First-principles data

hexagonal Rh2HoH2 (P6/mmm) by r2SCAN -> E_f -0.6 eV/atom
monoclinic V3Li2O5 (C2/m) by r2SCAN+U -> E_f -2.4 eV/atom
Mn3NiZnB4 (Imm2) by r2SCAN -> E_f -0.3 eV/atom
tetragonal RbICl4 (I4/mcm) by PBE -> E_f -0.9 eV/atom
BaAs2O6 (I4122) by r2SCAN -> E_f -1.8 eV/atom
monoclinic Ta2Ti3Mg2O13 (Pm), non-spin-polarized by PBE -> E_f -2.9 eV/atom
tetragonal ZnRhGe (P4/nmm) by r2SCAN -> E_f -0.4 eV/atom
orthorhombic RhLuF8 (Cccm) by r2SCAN -> E_f -2.7 eV/atom
cubic Al2CoRe (Fm-3m) by r2SCAN -> E_f -0.2 eV/atom
tetragonal SnCaRa (P4/nmm) by r2SCAN -> E_f -0.8 eV/atom
monoclinic ReNbLaO6 (C2/m) by r2SCAN -> E_f -2.7 eV/atom
monoclinic Ca3Sr2N6 (C2/m), non-spin-polarized by r2SCAN -> E_f -0.7 eV/atom
monoclinic RePb2O5 (C2/m) by PBEsol -> E_f -1.4 eV/atom
Ti3NiAl5 (Imma) by r2SCAN -> E_f -0.5 eV/atom
hexagonal W2Ta3Ge3B (P63/mcm) by PBE -> E_f -0.2 eV/atom
monoclinic Lu2PbSe4 (P2/m) by r2SCAN+rVV10 -> E_f -1.7 eV/atom
triclinic AuPbF8 (P-1) by HSE06 -> E_f -1.3 eV/atom
orthorhombic silicon triboride (SiB3) (Cmmm) by r2SCAN -> E_f 0.0 eV/atom
monoclinic Fe4Ra3O8Cl2 (C2/m) by r2SCAN -> E_f -2.2 eV/atom
rhombohedral uranium monoxide (UO) (R-3m), non-spin-polarized by r2SCAN -> E_f -2.2 eV/atom
hexagonal Ir3Ti2Zr3 (P63/mcm) by r2SCAN -> E_f -0.9 eV/atom
monoclinic VRhO4H (P2/m) by r2SCAN -> E_f -1.6 eV/atom
triclinic MnVO5P (P-1) by r2SCAN+U -> E_f -2.5 eV/atom
hexagonal potassium hexafluorogermanate (P63mc) by HSEsol -> E_f -2.9 eV/atom; vs experiment: K2GeF6 (P-3m1): formation enthalpy -2603 kJ/mol (at 298 K, by solution calorimetry)